Within r2SCAN, rock-salt NaCl (Fm-3m) is found to have a V/N of 22.1 A^3/atom. When it is measured, the volume is 22.19 Å³/atom (diffraction).
the (311) spinel Y₂MgSe₄ surface was studied in r2SCAN, where its surface energy γ equals 0.68 J m-2.
Within AFQMC on the volume (with the RPA's size correction), clinopyroxene MgGeO3 (C2/c) is found to have an AFQMC bulk modulus of 118.4 GPa, an AFQMC equilibrium volume of 10.89 A^3/atom and an AFQMC volume correction of 0.2 %. Measurements on it find a bulk modulus of 131 GPa (high-clinoenstatite, elastic wave velocity) and a volume of 10.88 Å³/atom (293 K, diffraction).
strontium manganese oxide (Sr₅Mn₅O₁₃) (No. 83) was studied in r2SCAN+U, where its shear modulus μ equals 86 GPa and its elastic modulus (E) equals 213 GPa.
Within HSE06, sodium chromium fluoride (Na₂CrF₄) (No. 14) is found to have a V/N of 13.0 A^3/atom. In the lab, Na2CrF4 (P21/c) shows a volume of 12.92 Å³/atom (diffraction).
Within r2SCAN, the (11-21) surface of ThFe4Co (P-6m2) is found to have a surface energy γ of 1.99 J m-2.
paraelectric hexagonal yttrium manganite was studied in r2SCAN, where its heat of formation equals -3.01 eV atom⁻¹.
Within optB86b-vdW, TeBr (No. 12) is found to have a V/N of 32.8 A^3/atom.
cobalt oxyfluoride (No. 31) was studied in r2SCAN+U, where its heat of formation equals -1.60 eV atom⁻¹.
Within r2SCAN, the (105) surface of In4GeS3 (I4/mmm) is found to have a surface energy γ of 0.41 J m-2.
A15 trichromium silicide was studied in PBEsol, where its bulk modulus K equals 267 GPa.
the (001) alpha-Sr₂VO₄ surface was studied in r2SCAN, where its workfunction equals 1.98 eV.
the (112̄0) intermetallic NaBaBi surface (No. 189) was studied in r2SCAN (remark: may be polar), where its surface energy γ equals 0.55 J m-2.
Cs2VF5 (P4/mmm) was studied in r2SCAN+U, where its maximum local magnetic moment equals 1.52 Bohr magnetons, its magnetisation μ0M equals 0.00 T and its energetic preference for ferromagnetism over the lowest-lying alternative ordering equals -10 meV per magnetic atom.
The (001) surface of TaVMo (Imma) was studied in r2SCAN, where its surface energy γ equals 3.11 J m-2.
Within the RPA on the bulk modulus (on r2SCAN's orbitals), barium platinum silicide (BaPtSi₃) (No. 107) is found to have a B0 (RPA) of 105 GPa.
Within r2SCAN, the (0001) surface plane of strontium magnesium hydride (Sr₂MgH₆) (No. 164) is found to have a surface energy γ of 0.50 J m-2.
calcium vanadium oxide (Ca₃VO₆) (No. 148) was studied in the RPA on the volume (on r2SCAN's orbitals), where its equilibrium volume V0 within the random phase approximation (RPA) equals 13.57 A^3/atom.
Mg₂GaSbN₄ (No. 31) was studied in the Wannier-Mott model (on r2SCAN's masses and permittivity) (remark: by the Wannier-Mott model), where its calculated electron–hole binding energy counted in the optical gap E_opt equals 0.07 eV.
The (112̄1) surface plane of scandium platinum boride (ScPt₂B) (No. 180) was studied in r2SCAN, where its surface energy γ equals 1.86 J m-2.
CaAl₁₂Si₄O₂₇ (No. 147) was studied in r2SCAN+rVV10, where its shear modulus μ equals 143 GPa and its elastic modulus (E) equals 356 GPa.
Ti₂PbC MAX phase was studied in r2SCAN, where its V/N equals 15.6 A^3/atom.
Within AFQMC on cohesion (against r2SCAN), lead mercury oxide (PbHg₂O₄) (No. 12) is found to have a cohesive energy correction ΔE_coh from AFQMC of 0.08 eV atom⁻¹.
Within r2SCAN, zircon-type yttrium orthovanadate is found to have a calculated energy band gap of 3.34 eV. As measured, YVO4 (I41/amd) has a band gap of 3.8 eV (zircon, single crystal, optical absorption and reflectance).
Cd3BeTe4 (P-43m) was studied in derived from G0W0@HSE06, where its Eg(G0W0) − Eg(HSE06) equals 0.43 eV.
Within PBEsol+DMFT at 600 K with a fixed double counting, intermetallic LaTi₂Ir₂ (No. 139) is found to have a DMFT magnetic-ion character of the band-edge states (lesser of the two edge values, 0 if there is no gap or a broad band defines it) of 0.00 %.
Within r2SCAN+rVV10, calcium lanthanum telluride (CaLa₂Te₄) (No. 122) is found to have a bulk modulus K of 49 GPa.
Ag₂SiS₃ (No. 14) was studied in r2SCAN+rVV10, where its V/N equals 20.9 A^3/atom.
Within r2SCAN+U, Li₄Ni₃Sn₃Nb₂O₁₆ (No. 8) is found to have a maximum local magnetic moment of 1.67 Bohr magnetons, a magnetisation μ0M of 0.00 T and an energetic preference for ferromagnetism over the lowest-lying alternative ordering of -3 meV per magnetic atom.
Within HSE06, MgSc₆Si₂S₁₄ (No. 143) is found to have a calculated lowest direct bandgap of 2.85 eV.
Within r2SCAN, the (001) intermetallic Fe₄Pt surface (No. 87) is found to have a workfunction of 4.15 eV.
intermetallic Tc₂FeAl₃ (No. 47) was studied in revTPSS, where its heat of formation equals -0.24 eV atom⁻¹.